{"compound": "SnGeTi4O12", "space_group": "C2", "method": "LAK", "remark": "doubtful", "harmonic mean of the directional hole effective masses [m_e]": 3.106}
{"compound": "zinc metasilicate ilmenite", "method": "PBE0", "theoretical smallest valence-to-conduction band gap at the same k-point [eV]": 6.436}
{"compound": "elemental silicon", "method": "PBE", "compression modulus [GPa]": 89, "measured": "bulk modulus = 97.9 GPa (298 K, adiabatic, Voigt-Reuss-Hill average)"}
{"compound": "pyrite-type magnesium ditelluride", "method": "PBE+D3", "harmonic mean of the directional hole effective masses [m_e]": 0.598}
{"compound": "bismuth nickel oxide", "space_group": "R3c", "method": "PET-OMAD-S (machine-learned potential)", "compression modulus [GPa]": 140}
{"compound": "SrFe2P4O14", "space_group": "P-1", "system": "-3% biaxial strain in the (001) plane", "method": "MACE-MPA-0 (machine-learned potential)", "remark": "not the ground state", "cell volume per atom [Å³/atom]": 12, "measured": "unstrained SrFe2P4O14 (P-1): volume = 12.15 Å³/atom (298 K, diffraction)"}
{"compound": "Mg3Zn3W2N8 (magnesium zinc tungsten nitride)", "space_group": "Pm", "method": "mBJ", "effective mass of electrons [m_e]": 1.93}
{"compound": "Co2IrNiAs2 (cobalt iridium nickel arsenide)", "space_group": "P-62m", "system": "+1% biaxial strain in the (0001) plane", "method": "PBE", "remark": "doubtful", "density of states within about 0.4 eV of the Fermi energy [states/eV per atom]": 0.867, "near-EF spin polarization [%]": -46.00}